First-principles data

crystal & symmetry & method & result & measured \\
\hline
MgSeO3 & Pnma & HSE06 & theoretical least direct gap 5.93 eV & - \\
ordered AlSb0.25As0.75 & P-43m, No. 215 & HSE06 & theoretical least direct gap 1.36 eV & - \\
Ag4HgGe2S7 & Cc & HSE06 & theoretical least direct gap 1.68 eV; theoretical band gap with spin-orbit coupling 1.62 eV & - \\
In2SnS & I-42d, No. 122 & HSE06 & theoretical least direct gap 0.21 eV; density 5.08 g/cm³; energy above competing phases 83 meV/atom & - \\
CaSO4 & Pnma, No. 62 & HSE06 & theoretical least direct gap 7.57 eV & - \\
SrMn2F6 & P-31m, No. 162 & r²SCAN+U & theoretical least direct gap 3.65 eV & - \\
CdCr2SeS3 & Imm2, No. 44 & HSE06 & theoretical least direct gap 1.90 eV & - \\
BaAuO2 & C2/m, No. 12 & HSE06 & theoretical least direct gap 3.08 eV; density 8.44 g/cm³; energy above competing phases 45 meV/atom & - \\
arsenopyrite-type RuSbS & - & r²SCAN+rVV10 & theoretical least direct gap 1.29 eV & - \\
CHCl3 & Pnma, No. 62 & HSE06 & theoretical least direct gap 6.23 eV & - \\
Ti2VO4 & Cc, No. 9 & HSE06 & theoretical least direct gap 1.46 eV; density 4.37 g/cm³; energy above competing phases 128 meV/atom & - \\
ZnGa2GeN4 & I-42m, No. 121 & HSE06 & theoretical least direct gap 2.99 eV; theoretical band gap with spin-orbit coupling 2.99 eV & ZnGa2GeN4 (alloy, P63mc): band gap = 3.02 eV \\